Computed values

[hybrid DFT (HSE06)] Al5Y3O12 (No. 6): calculated E_g (direct) = 6.75 eV, calculated E_g^SOC = 6.75 eV; vs measured: Al5Y3O12 (Ia-3d): band gap = 8.0 eV; Al5Y3O12 (garnet, Ia-3d): optical gap = 6.4 eV (single crystal)
[the learned potential PET-OMATPES, at its own relaxed structure and not DFT's] LaCo2F7 (P41212): volume after relaxation with a machine learning potential = 13.62 Å³ per atom, formation energy from a machine learning potential at its own optimized geometries = -2.960 eV per atom, ΔE_MLIP vs. competing phases (all phases MLIP-relaxed) = 203 meV/atom